DFT results

Crystal, Space group, System, measured, Method, Remark, Volume [Å³ per atom]
monoclinic ordered SnS₀.₅Se₀.₅, P2₁/c, -, -, PET-MAD-S 1.6 (machine-learned potential), doubtful: it relaxed to a cell whose proportions differ from the given one's by over 8%, 27
trigonal ordered In₀.₅Al₀.₅P₀.₅As₀.₅, P3m1, -, -, SevenNet-0+D3(BJ) (machine-learned potential), -, 24
AgNiHf2F11, C2/m, -, -, PBE+U, -, 15
tetragonal ordered Zr₀.₅Ti₀.₅O₂, P4̄m2, -, -, MACE-MPA-0 (machine-learned potential), -, 11
cubic Ti₄PdPt₃Sn₄, P4̄3m, -, -, LDA, -, 19
L12 La₃In, Pm3̄m, -, volume 32.88 Å³/atom (diffraction), PBEsol, -, 31
orthorhombic Hf₂ZrRuN₄, Pmmm, (001)-plane biaxial strain: +1.6%, -, r2SCAN, -, 12
tetragonal ordered Sr₀.₅Ba₀.₅TiO₃, P4/mmm, -, -, rigid-ion Morse (force field), -, 12
rhombohedral CrTiSiN, R3m, -, -, PBEsol, -, 11
Ni2In-type Rb₂S, -, -, Rb2S (Fm-3m): volume 37.31 Å³/atom (diffraction), LDA, -, 30
hexagonal CuIn₂SnO₆, P6̄m2, pressure: 20 GPa, -, PBEsol, -, 11
monoclinic InScO₃, C2/m, (010)-plane biaxial strain: +2%, -, PET-OMAD-S (machine-learned potential), -, 13
rhombohedral Fe₅Co₄Ni, R3̄m, (0001)-plane biaxial strain: +1.5%, -, MACE-MPA-0 (machine-learned potential), -, 12
hexagonal ordered W₀.₂₅Mo₀.₇₅N, P6₃mc, pressure: 7.5 GPa, -, r2SCAN+SOC, -, 10
trigonal AlB₅N₄P₂, P3m1, pressure: 1.5 GPa, -, rev-vdW-DF2, -, 11
Te-I, -, -1.5% uniaxial strain parallel to [112̄0], unstrained Te (P3121): volume 33.94 Å³/atom (diffraction), PBE+D3(BJ), -, 32
hexagonal ordered In₀.₅Ga₀.₅S, P6̄m2, pressure: 1.5 GPa, -, r2SCAN+D3(BJ)-ATM, -, 23
tetragonal SnSeN₂S, I4̄m2, +2% uniaxial strain parallel to [110], -, PBEsol, -, 16
monoclinic ordered Sn₀.₁Si₀.₄Ge₀.₅, Cm, (010)-plane biaxial strain: +3.6%, -, GFN1-xTB (tight binding), -, 25
tetragonal TlPbI₂Br, P4/mmm, pressure: 3 GPa, -, BLYP, -, 45
monoclinic Na₂H₃CO₄F, P2₁/m, (010)-plane biaxial strain: +2%, -, SevenNet-0 (machine-learned potential), -, 11
tetragonal La₂RuAlO₆, P4/mmm, -, -, PET-OMat-S (machine-learned potential), -, 12
trigonal Pt₂Al₃, P3̄m1, pressure: 16 GPa, -, LDA, -, 14
NaCl-type AgF, -, -, volume 14.89 Å³/atom (diffraction), PW91, -, 16